compound & symmetry & case & method & remark & result & lab value \\
\hline
Ga3AlP2Sb2 & Amm2 & neutral Ga vacancy (site 1 of 2), 32-atom cell, from the pure elements & r²SCAN & - & ΔE$_f$ 2.60 eV & - \\
KLi$_2$F$_3$ & I4/mmm & - & PET-MAD-S 1.6 (machine-learned potential) & without LO-TO splitting & maximum zone-center phonon frequency (no LO-TO splitting) 499 1/cm & - \\
Sn$_3$PtS$_8$ & R$\bar{3}$m & - & MACE-MPA-0+D3(BJ) (machine-learned potential) & - & elastic stiffness c44 9.81 GPa; Poisson's ratio (Voigt–Reuss–Hill average) 0.268 & - \\
RuS & P4/nmm & sheet, 4 layers & optB88-vdW & - & work function 4.97 eV & - \\
V$_2$Te$_3$ & R$\bar{3}$c & neutral vanadium interstitial, 30-atom cell, Te-rich & r²SCAN & - & ΔE$_f$ 0.14 eV & - \\
MgCd$_5$Te$_6$ & P2 & neutral magnesium-on-cadmium antisite defect (MgCd) (site 1 of 3), 24-atom cell, from the pure elements & HSE & doubtful: it includes the strain energy of another functional's geometry & ΔE$_f$ -0.87 eV & - \\
SrRuCoO$_6$ & P312 & neutral fluorine interstitial (F$_{i}$), 27-atom cell & r²SCAN & doubtful & maximum host-atom displacement 0.407 Å & - \\
Sr$_2$Sb$_2$O$_2$S$_3$ & C2/m & chlorine-for-sulfur substitution (ClS) (10-fold site), 1 in 9 & HSE & - & calculated largest energy gap near the Fermi level 1.087 eV; calculated energy of the lowest unoccupied state relative to the highest occupied state 0.000 eV & undoped Sr2Sb2O2S3 (P21/c): band gap 2.44 eV (powder, diffuse reflectance) \\
Pt$_5$AuZn$_2$ & Pbam & neutral gold-on-platinum antisite defect (AuPt) (site 1 of 3), 32-atom cell & r²SCAN & - & average outward breathing displacement of the defect's nearest neighbours 0.024 Å; maximum host-atom displacement 0.042 Å & - \\
D022 TaAl$_3$ & I4/mmm & zirconium-for-tantalum substitution (ZrTa), 20% Zr & TPSS & - & density of states within about 0.4 eV of the Fermi energy 0.224 states/eV per atom & - \\
TiNiP & Pnma & aluminum-for-nickel substitution (AlNi), 1 in 8 & GGA-PBEsol & - & density of states within about 0.4 eV of the Fermi energy 0.606 states/eV per atom & - \\
MoGeSi(100) surface & P4/nmm & 8.5 Å film & GGA-PBEsol & - & surface energy per unit area 2.25 J/m^2 & - \\
Zr$_2$AgAl$_2$ & P4/mbm & - & r²SCAN & - & E$_{form}$ -0.41 eV per atom & - \\
Ni5Al & P-62m & (10-10) surface, 3.7 Å film & r2SCAN+rVV10 & - & net magnetic moment μ 0.52 μB/atom & - \\
orthorhombic BaCu$_2$S$_2$(001) surface & - & 10.2 Å film & SevenNet-l3i5+D3(BJ) (machine-learned potential) & - & surface energy per unit area 0.81 J/m^2 & - \\
Hg3S2Se & Cm & Ga substituting for Hg (next to 3 S and 1 Se), 1 in 18 & GGA-PBEsol & - & calculated energy of the lowest unoccupied state relative to the highest occupied state 0.000 eV & - \\
Fe$_5$Ni$_6$Si & C2/m & neutral nickel-site vacancy (VNi) (next to 7 Fe, 4 Ni and 1 Si), 24-atom cell, from the pure elements & DFT-LDA & doubtful: it includes the strain energy of another functional's geometry & ΔE$_f$ 2.23 eV & - \\
Sr$_6$NbO$_8$ & I4/mmm & nitrogen-for-oxygen substitution (NO) (6-fold site), 1 in 16 & r²SCAN & - & substitution energy E$_{sub}$ 3.20 eV & - \\
ordered Hf$_{0.5}$Zr$_{1.5}$AlC & P3m1 & nitrogen-for-carbon substitution (NC) (next to 6 Zr), 1 in 8 & r²SCAN & - & unit-cell parameter a 3.298 Å; cell length c 14.49 Å; doped-site bond distance d$_{avg}$, averaged over the 6 nearest neighbours 2.276 Å; ΔV$_{atom}$/V$_{atom}$ -0.712 % & - \\
ordered K$_{0.5}$Na$_{0.5}$MgP & P4mm & neutral sodium-on-magnesium antisite defect (NaMg), 24-atom cell & GGA-PBEsol & - & total magnetic moment per cell 0.999 Bohr magnetons; highest spin magnetic moment among all atomic sites 0.152 Bohr magnetons & - \\
La$_2$Se$_3$(100) surface & P2$_1$/m & 8.2 Å film & OFR2 & - & ionization potential (IP) 5.21 eV & - \\
Ba$_2$Pd$_4$Zn$_3$Ga & P$\bar{4}$m2 & neutral zinc-on-palladium antisite defect (ZnPd) (site 3 of 3), 30-atom cell & r2SCAN+SOC & - & density of states within about 0.4 eV of the Fermi energy 0.444 states/eV per atom & - \\
Mn$_3$WO$_6$ & R$\bar{3}$ & neutral oxygen interstitial (O$_{i}$), 40-atom cell, from the pure elements & GGA-PBEsol & not the ground state & ΔE$_f$ -1.69 eV & - \\
V2W & I4/mmm & neutral O interstitial, 27-atom cell, V-rich & GGA-PBEsol & - & ΔE$_f$ -2.78 eV & - \\
Mn$_3$SnC & Pm$\bar{3}$m & - & HSE & - & highest spin magnetic moment among all atomic sites 2.984 Bohr magnetons & ordered moment 2.3 μB (cubic antiperovskite, for Mn, 6 K, neutron powder diffraction) \\
Zr2FeSi2 & P4/mbm & (100) surface, 12.3 Å film & optB88-vdW & doubtful: it includes the strain energy of another functional's geometry & surface energy per unit area 2.15 J/m^2 & - \\
KMg$_2$Cd$_2$As$_3$(11$\bar{2}$0) surface & R$\bar{3}$m & 11.0 Å film & GGA-PBEsol & - & ionization potential (IP) 4.37 eV & - \\
ordered Mg$_{0.25}$Hg$_{0.75}$Se$_{0.25}$Te$_{0.75}$ & Cm & - & SG4 & - & volume per atom 32.5 A^3/atom & - \\
NbAu2Ag & P4/mmm & (110) surface, 4.1 Å film & rMS-RPBEl & - & density of states within about 0.2 eV of the Fermi energy 0.758 states/eV per atom & - \\
CaC$_4$O$_4$(110) surface & I4$_1$/amd & 7.3 Å film & HISS & - & conduction band minimum below the vacuum level 2.82 eV & - \\
NaScP$_2$S$_6$ & Fdd2 & magnesium-for-scandium substitution (MgSc), 1 in 4 & HSE & - & calculated largest energy gap near the Fermi level 3.436 eV; calculated energy of the lowest unoccupied state relative to the highest occupied state 0.070 eV; total magnetic moment per cell 1 Bohr magnetons; highest spin magnetic moment among all atomic sites 0.067 Bohr magnetons & - \\
Pb3S2Se & P21/m & (010) surface, 8.4 Å film & WC & - & ionization potential (IP) 4.51 eV & - \\